Hf2SSe3 (space group P21/m), sheet, 2 layers / GLLB-SC / computed band gap 1.49 eV [lab value: bulk Hf2SSe3 (alloy, P-3m1): band gap = 1.35 eV (300 K, optical absorption edge)]
hexagonal Mg3BN3, Ru incorporated on the Mg sublattice (4-fold site), 1-in-18 replacement / DFT-PBEsol / computed widest gap near the Fermi level 0.378 eV / computed gap between filled and empty levels 0.000 eV
NbSnS3Se (space group No. 6) / rev-vdW-DF2 / density of states within about 0.4 eV of the Fermi level 0.331 states/eV per atom
Sr3CaCu2Sb2 (space group P-4m2) / SevenNet-l3i5+D3(BJ) (machine-learned potential) / bulk modulus 42 GPa
Cd6S4SeTe (space group P1), In substituting for Cd (next to 2 S, 1 Se and 1 Te), 1 in 12 / PET-OMat-S (machine-learned potential) / substitution energy 0.49 eV
ScZr2Co (space group No. 62) / BEEF-vdW / density of states within about 0.4 eV of the Fermi level 1.131 states/eV per atom
SiSTe (space group No. 2), Sb incorporated on the Si sublattice, 1-in-12 replacement / rev-vdW-DF2 (remark: doubtful) / net spin moment of the cell 0.058 μB / largest spin moment on one atom 0.009 μB
Ba2Mg6In (space group No. 12), La incorporated on the Ba sublattice, 1-in-8 replacement / DFT-HSE06 / substitution energy -0.02 eV
VPd3 (space group Pm-3m), Ge substituting for Pd, 1 in 24 / DFT-HSE06 / spin polarisation near the Fermi level 24.02 % / largest spin moment on one atom 2.044 μB
VIr3 (space group Pm-3m), Fe substituting for Ir, 8.33% Fe / DFT-PBEsol / density of states within about 0.4 eV of the Fermi level 0.673 states/eV per atom / spin polarisation near the Fermi level -10.98 % / net spin moment of the cell 1.003 μB / largest spin moment on one atom 1.188 μB
CaLaCuSe2Te (space group No. 63), Zn incorporated on the Cu sublattice, 1-in-6 replacement / DFT-PBEsol / substitution energy 0.43 eV
Ca6SnSiO2 (space group No. 51) / SevenNet-l3i5+D3(BJ) (machine-learned potential) / elastic Debye temperature 415.9 K
FeIrB (space group No. 43), neutral C interstitial defect, cell size N_atoms = 24 / HISS / density of states within about 0.4 eV of the Fermi level 0.199 states/eV per atom / spin polarisation near the Fermi level -9.25 % / net spin moment of the cell 22.88 μB / largest spin moment on one atom 3.264 μB
Au5Ga2Ge2(1 1 0) surface (space group No. 12), film 10.5 angstroms in thickness / DFT-PBEsol / surface energy 0.68 J/m²
Pd8Zn2Sb(1 1 0) surface (space group No. 12), film 3.9 angstroms in thickness / optPBE-vdW (remark: doubtful) / density of states within about 0.2 eV of the Fermi level 0.531 states/eV per atom
CsBiSTe (space group No. 160), neutral Te vacancy defect, cell size N_atoms = 28 / DFT-HSE06 / computed widest gap near the Fermi level 1.702 eV / computed gap between filled and empty levels 1.702 eV